## PdTa₂S₃Se₃ (Cm), neutral tantalum monovacancy (VTa) (next to 3 S and 4 Se), 27-atom supercell, referenced to the pure elements
LDA results
remark: doubtful: it includes the strain energy of another functional's geometry
energy of formation: 5.72 eV

## GeSi3O8 (C2/m), N substituting for O (site 2 of 3), 4.17% N
HSE06@PBE results
calculated E_LUMO − E_HOMO: 3.141 eV
total magnetization of the cell: 1 Bohr magnetons
maximum site-projected spin moment: 0.293 Bohr magnetons

## (101̄0)-oriented hexagonal ReB₂ surface, slab thickness = 5.0 Å
r²SCAN results
electronic DOS in a window of about ±0.2 eV centered on the Fermi energy: 0.300 states/eV per atom

## NaBaBi (P6̄2m)
GGA-PBEsol results
atomic volume: 36.0 Å^3/atom
measured: volume = 36.16 Å³/atom (diffraction)

## LiFeP (P4/nmm), (100) surface, 7.3 Å film
SevenNet-0 (machine-learned potential) results
surface energy σ: 1.17 J/m^2

## ZnIn₂Te₄ (I4̄2m)
r²SCAN results
effective mass of electrons: 0.13 m_0

## rock salt PbSe
r²SCAN results
calculated minimum direct band gap: 0.665 eV
measured: smallest direct gap = 0.29 eV (rocksalt, 300 K, direct)

## CuO (P42/mmc), (101) surface, 5.1 Å film
PET-OMat-S (machine-learned potential) results
surface energy σ: 0.55 J/m^2

## Cu3Sn (P63/mmc)
GGA-PBE results
atomic volume: 14.6 Å^3/atom
measured: Cu3Sn (Cmcm): volume = 14.28 Å³/atom (293 K, diffraction)

## SrH2 (Fm-3m), (111) surface, 10.2 Å film
HSE06@PBE results
calculated minimum direct band gap: 3.913 eV

## MgZnSe2 (R3m)
RPBE results
calculated VBM–CBM gap: 1.85 eV

## (100)-oriented θ-Al₂O₃ surface, slab thickness = 5.8 Å
optB88-vdW results
remark: doubtful
calculated minimum direct band gap: 1.334 eV
measured: bulk Al2O3 (α, R-3c): band gap = 8.7 eV (single crystal)

## HfVNiSi2 (I-4m2), (100) surface, 5.6 Å film
GGA-PBEsol results
avg. NN distance r_NN: 2.404 angstrom
distance between the top and bottom atomic planes of the slab: 4.274 angstrom
separation of the closest pair of atoms: 2.254 angstrom

## Hf₃ZrO₈ (I4̄2m), neutral copper at an interstitial site (Cuᵢ), 24-atom simulation cell
GGA-PBE results
maximum host-atom displacement Δr_max: 0.287 angstrom

## GaAl, (101̄0)-oriented film, thickness ≈ 8 Å, indexed as {211} in the underlying cubic cell, Sn substituted for the outermost Al
GGA-PBEsol results
calculated VBM–CBM gap: 0.00 eV

## 2H-WSSe (P63mc), sheet, 3 layers
rev-vdW-DF2 results
remark: doubtful
electron affinity (EA): 3.44 eV

## (112̄0)-oriented RbLaO₂ surface (R3̄m), slab thickness = 7.5 Å
PBE+D3 results
electron affinity (EA): 1.09 eV

## GeBiSbTe₄ (R3m)
rVV10 results
calculated widest gap in the density of states around E_F: 0.306 eV
calculated E_LUMO − E_HOMO: 0.306 eV
measured: GeBiSbTe4 (trigonal, R-3m): band gap = 0.2 eV

## α-quartz SiO₂ (P3₂21)
HSE results
calculated VBM–CBM gap: 7.67 eV
measured: band gap = 8.9 eV (α-quartz)

## (110)-oriented CuSn₄ surface (Ccce), slab thickness = 5.6 Å
LDA results
electron work function: 4.52 eV

## shandite (Ni₃Pb₂S₂)
r²SCAN results
ΔE_f: -0.39 eV/atom

## (112̄0)-oriented Al₂NP surface (P3m1), slab thickness = 3.5 Å
GGA-PBE results
electron affinity (EA): 3.06 eV

## Mg3ZnSe4 (R-3m), (11-20) surface, 7.6 Å film
GGA-PBEsol results
electron affinity (EA): 3.90 eV

## CaSnPb₂ (P4/mmm), strontium substitutional on calcium (SrCa), 12.5% Sr-doped
GGA-PBEsol results
remark: doubtful
electronic DOS in a window of about ±0.4 eV centered on the Fermi energy: 0.396 states/eV per atom